r²SCAN gives V4GaAlN2 (P-6m2) an intrinsic resistivity at 300 K of 29 uOhm cm. r²SCAN gives TaNb₂HfN₄ (P3m1, #156) (on the lattice of HfNb2VN4) an intrinsic resistivity at 300 K of 28 uOhm cm. r²SCAN predicts that AlMgY₂ (P4/mmm, #123) has an intrinsic resistivity at 300 K of 34 uOhm cm. PBEsol predicts that SnLa₄P (P4/mmm, #123) has an intrinsic resistivity at 300 K of 59 uOhm cm. r²SCAN predicts that NbW (Fd3̄m, #227) (on the lattice of TaNb) has an intrinsic resistivity at 300 K of 10 uOhm cm. PBEsol gives Zr₆Si₂Al (P6̄2m, #189) (on the lattice of Zr6Ga2Al) an intrinsic resistivity at 300 K of 98 uOhm cm. PBEsol gives RhPt₃ (Cmmm, #65) an intrinsic resistivity at 300 K of 10 uOhm cm. r²SCAN predicts that Pd₃Ca₂Si (R3̄m, #166) has an intrinsic resistivity at 300 K of 12 uOhm cm. r²SCAN predicts that B2 AlRu (-1.2% uniaxial strain along [001]) has an intrinsic resistivity at 300 K of 7 uOhm cm. As measured, unstrained AlRu (Pm-3m) has a resistivity of 14.3 μΩ cm (polycrystal, 300 K, van der Pauw). PBEsol gives ZnYSi (I4₁md, #109) (on the lattice of LaZnSi) an intrinsic resistivity at 300 K of 37 uOhm cm. PBEsol predicts that TiInSb (P4/nmm) has an intrinsic resistivity at 300 K of 40 uOhm cm. PBEsol gives Sc3AuGa3Si2 (P-62m) an intrinsic resistivity at 300 K of 70 uOhm cm. r²SCAN gives Ga₂Ag₄ZrSc (P6̄m2, #187) an intrinsic resistivity at 300 K of 33 uOhm cm. r²SCAN predicts that YAuCu (I4mm) has an intrinsic resistivity at 300 K of 17 uOhm cm. PBEsol gives TiNb2C2 (Immm) an intrinsic resistivity at 300 K of 21 uOhm cm. PBEsol predicts that GaMg₂Ge (Amm2, #38) has an intrinsic resistivity at 300 K of 16 uOhm cm. r²SCAN predicts that RuVTiC (P3̄m1, #164) has an intrinsic resistivity at 300 K of 50 uOhm cm. r²SCAN predicts that Co₂Si₂Ge (P3̄m1, #164) has an intrinsic resistivity at 300 K of 37 uOhm cm. r²SCAN gives ZrMo4VN6 (R3) an intrinsic resistivity at 300 K of 55 uOhm cm. r²SCAN gives IrNbHfTi (F4̄3m, #216) an intrinsic resistivity at 300 K of 22 uOhm cm. PBEsol predicts that PtYGe₃ (I4mm, #107) has an intrinsic resistivity at 300 K of 45 uOhm cm. PBEsol gives NbZr₃Hf₂N₆ (P6̄m2, #187) an intrinsic resistivity at 300 K of 32 uOhm cm. r²SCAN predicts that fcc Ir (Fm3̄m, #225) (-0.75% uniaxial strain along [111]) has an intrinsic resistivity at 300 K of 5 uOhm cm. When unstrained Ir (Fm-3m) is measured, the resistivity is 5.3 μΩ cm (298 K, near room temperature). PBEsol gives VZrHf₂N₂ (Pm, #6) (on the lattice of Hf2TiVN2) an intrinsic resistivity at 300 K of 31 uOhm cm.